DFT results

At the r²SCAN+rVV10 level, Rb$_2$TlAuS$_2$ [#5] shows a bulk modulus K of 21 GPa.
According to DFT (r2SCAN), NiCo$_3$FeSe$_5$ [#5] has an average volume per atom of 20.9 Å3/atom.
At the DFT-PBE level, stranskiite (CuZn$_2$(AsO$_4$)$_2$) shows a net magnetic moment μ of 0.00 Bohr magnetons per atom.
According to DFT-PBE, alpha-gallium phosphate has an average volume per atom of 13.6 Å3/atom. Experiment gives it a volume of 12.60 Å³/atom (173 K, diffraction).